Simulation summary

hexagonal Ti$_5$Si$_3$C (space group P6$_3$/mcm, no. 193), biaxial ε$_∥$ = +0.5%, (0001) plane
functional: GGA-PBEsol
DOS within ~0.4 eV of E$_F$: 0.573 states/eV per atom
strain energy per atom: 0.732 meV atom⁻¹
average in-plane stress (tensile positive): 1.958 GPa

tetragonal TiMoRu$_2$ (space group P4/mmm, no. 123)
functional: PET-OMat-S (machine-learned potential)
V/N: 15 Å^3/atom

PtPdGeSi (space group P21/m)
functional: PET-OMat-S (machine-learned potential)
minimum optical phonon frequency ω$_{min}$ at the Γ point (imaginary modes negative): 54.83 cm-1

tetragonal GaAlP$_2$ (space group P-4m2, no. 115), (100) biaxial strain, ε$_∥$ = -2.4%, ε$_⊥$ = 0
functional: RPBE+D3
m$_h$* (harmonic average over directions): 0.295 m0
strain energy per atom: 16.13 meV atom⁻¹
average in-plane stress (tensile positive): -5.386 GPa

Pt3NiGeSi3 (space group Pm), +2% uniaxial strain along [001]
functional: GGA-PBEsol
V/N: 15 Å^3/atom

rhombohedral CoZnO$_2$ (space group R-3m, no. 166), input structure in space group R-3m
functional: SevenNet-l3i5 (machine-learned potential)
V/N: 10 Å^3/atom

monoclinic ZrPdCo$_2$Si$_4$ (space group Pm, no. 6), at p = 8 GPa
functional: GGA-PBEsol
V/N: 13 Å^3/atom

21R-silicon carbide (space group R3m, no. 160), biaxial ε$_∥$ = +0.8%, (0001) plane
functional: PET-MAD-S 1.6 (machine-learned potential)
V/N: 11 Å^3/atom
experiment: unstrained SiC (P3m1): volume 10.33 Å³/atom (diffraction)

tetragonal FeP$_2$F$_{12}$ (space group I-42d, no. 122)
functional: r²SCAN
highest spin magnetic moment among all atomic sites: 3.750 μB

rhombohedral NiFeO$_3$ (space group R32, no. 155)
functional: GGA-PBE
ΔH$_f$: -1.0 eV per atom

tetragonal GeSi$_3$ (space group P-4m2, no. 115)
functional: GFN1-xTB (tight binding)
Voigt–Reuss–Hill shear modulus: 42.95 GPa
polycrystalline Young's modulus (Hill): 109.5 GPa
c$_{11}$: 144.6 GPa
c$_{12}$: 38.27 GPa
c$_{13}$: 60.03 GPa
c$_{33}$: 123.3 GPa

monoclinic NiAl$_2$ (space group C2/m, no. 12), biaxial ε$_∥$ = -1.5%, (001) plane
functional: GGA-PBEsol
DOS within ~0.2 eV of E$_F$: 0.332 states/eV per atom
strain energy per atom: 4.476 meV atom⁻¹
average in-plane stress (tensile positive): -3.630 GPa

TaFe2 (space group Fd-3m)
functional: revPBE
remark: doubtful
ΔH$_f$: -0.2 eV per atom
experiment: TaFe2 (P63/mmc): formation enthalpy -57.8 kJ/mol, or -0.2 eV/atom

beta-copper pyrophosphate, (100) biaxial strain, ε$_∥$ = +1%, ε$_⊥$ = 0
functional: CHGNet 0.3.0 (machine-learned potential)
remark: not the ground state
strain energy per atom: 1.287 meV atom⁻¹
average in-plane stress (tensile positive): 1.627 GPa

monoclinic CsCrP$_2$Se$_7$ (space group C2, no. 5), uniaxially strained by +1% along [100], zero transverse strain
functional: GGA-PBE
magnetization M: 0.3 Bohr magnetons per atom

orthorhombic Mg$_2$Zn$_3$O$_5$ (space group Imm2, no. 44), biaxial ε$_∥$ = -1%, (010) plane
functional: GGA-PBEsol
V/N: 12 Å^3/atom

hexagonal Al$_2$SeS (space group P-6m2, no. 187)
functional: r²SCAN
m$_h$* (harmonic average over directions): 0.540 m0

Ba2ZrSnO6 (space group P4/mmm)
functional: rigid-ion Morse (force field)
remark: without LO-TO splitting
maximum zone-center phonon frequency (no LO-TO splitting): 839 cm-1

MoCoSi (space group F-43m)
functional: r²SCAN
V/N: 14 Å^3/atom

orthorhombic TiC$_3$O$_8$ (space group Cmmm, no. 65)
functional: GGA-PBE
remark: doubtful: it relaxed to a cell whose proportions differ from the given one's by over 8%
V/N: 10 Å^3/atom

tetragonal Sr$_2$RuGeO$_6$ (space group I4/m, no. 87)
functional: r²SCAN
remark: doubtful: it includes the strain energy of another functional's geometry
ΔH$_f$: -2.2 eV per atom

Ni₂AsBr (space group P6̄m2)
functional: WC
calculated bandgap: 0.0 eV

rhombohedral In$_5$PSb$_4$ (space group R3m, no. 160)
functional: PET-OMat-S (machine-learned potential)
V/N: 34 Å^3/atom

trigonal Ta$_2$N$_3$ (space group P-3m1, no. 164)
functional: r²SCAN
remark: doubtful: it includes the strain energy of another functional's geometry
ΔH$_f$: -0.9 eV per atom